Simulation summary

Formula & Symmetry & Case & Theory & Remark & Result & measured \\
\hline
tetragonal Au4Pt2Ca & I4/mmm & - & r²SCAN & - & ΔH_f -0.4 eV/atom & - \\
trigonal Pb2MgSSe2 & P3m1 & neutral Pb-on-S antisite (PbS), 24-atom cell & RS-DDH & doubtful & total spin magnetic moment of the cell 0.500 μB; maximum local spin moment 0.082 μB & - \\
orthorhombic Ag2GeSiS4 & Pmn2_1 & - & PET-OMAD-S (machine-learned potential) & - & bulk modulus B_0 49 GPa & - \\
RhMo2Ta3 & - & (010)-oriented film, about 13 Å thick ({110} on the underlying cubic axes), with Cr for the outermost Mo & PBEsol & - & density of states N(E) averaged over approximately E_F ± 0.2 eV 0.871 states/eV per atom; spin polarisation of the electronic states near the Fermi level -12.14 %; maximum local spin moment 1.204 μB & - \\
tetragonal ZnAg4Ca5 (101) surface & P4/mmm & 14.3 Å film & LDA & doubtful: it includes the strain energy of another functional's geometry & surface energy σ 1.0 J/m^2 & - \\
CuC4NH3I & P-1 & sheet, 2 layers & HSE06+D3 & - & computed energy gap 1.9 eV & bulk CuC4NH3I (P-1): optical gap = 2.28 eV (powder, diffuse reflectance) \\
trigonal Zn4Cd4S5Te3 & P3m1 & neutral Zn vacancy (VZn) (next to 4 Te), 48-atom cell, from the pure elements & vdW-DF2 & doubtful: it includes the strain energy of another functional's geometry & defect formation enthalpy ΔH_f 0.6 eV & - \\
Mg3Ge2 & P43212 & - & MACE-MPA-0 (machine-learned potential) & doubtful: it relaxed to a cell whose proportions differ from the given one's by over 8% & Voigt–Reuss–Hill shear modulus 8.63 GPa; modulus of elasticity (Hill average) 24.31 GPa; C11 43.43 GPa; C12 38.75 GPa; C13 50.15 GPa; C33 89.35 GPa & - \\